Computed values

| formula | symmetry | case | theory | cell volume per atom [A^3/atom] | experiment |
|---|---|---|---|---|---|
| monoclinic CsReN<sub>2</sub>F<sub>2</sub> | C2/c | -1% uniaxial strain along [100] | PET-OMat-S+D3(BJ) (machine-learned potential) | 19.4 | - |
| orthorhombic AgVOSe | Pmm2 | - | PET-OMat-S (machine-learned potential) | 19.6 | - |
| trigonal WNbAl<sub>10</sub> | P312 | - | PBEsol | 15.5 | - |
| hexagonal ordered Mg<sub>0.5</sub>Zn<sub>0.5</sub>O | P-6m2 | -1.5% biaxial strain in the (10-10) plane | PET-OMAD-S (machine-learned potential) | 11.1 | - |
| tetragonal Cs<sub>2</sub>AuInI<sub>6</sub> | P4/mmm | - | PET-OMat-S (machine-learned potential) | 43.2 | - |
| Sb | Pm-3m | - | PBEsol | 28.9 | volume = 31.55 Å³/atom (diffraction) |
| trigonal YScAlN<sub>3</sub> | P3m1 | - | r2SCAN | 11.4 | - |
| tetragonal GdIr<sub>9</sub>Ge<sub>2</sub> | I4<sub>1</sub>/amd | - | PBE+U | 16.2 | - |